Simulation summary

revTPSS run on BaIrIn2 (Cmcm), at 1 GPa finished: average DOS within approximately ±0.2 eV of the Fermi level = 0.501 states/eV per atom
r2SCAN run on Sr4CuAuAs2 (P4/mmm) finished: ρ = 5.803 g cm⁻³, avg. NN distance r_NN = 3.281 angstrom, a = 5.366 angstrom, length of lattice vector c = 7.561 angstrom, average of the 8 shortest interatomic distances from the As site = 3.282 angstrom
optB88-vdW run on Ta2W3C2N3 (Amm2) finished: calculated band gap = 0.00 eV
LDA run on TaSn4S10 (P-3m1) finished: average DOS within approximately ±0.4 eV of the Fermi level = 0.166 states/eV per atom
DD-RSH-CAM run on K2SrTa2O7 (I4/mmm), -3% uniaxial strain along [110], other dimensions held finished: calculated band gap = 5.18 eV; vs experimental value: K2SrTa2O7 (I4/mmm): optical gap 3.8 eV (roughly, at an unstated temperature, by diffuse reflectance, on a powder)
HSE06 run on Ir7Mn2 (P-31m) (remark: not the ground state) finished: calculated band gap = 0.00 eV
LDA run on CaPt2GaPb (P4/nmm) finished: average DOS within approximately ±0.2 eV of the Fermi level = 0.518 states/eV per atom
PBEsol run on Mg4Zn3O7 (R-3m), at 8 GPa finished: orientationally averaged effective hole mass (harmonic average) = 1.181 m₀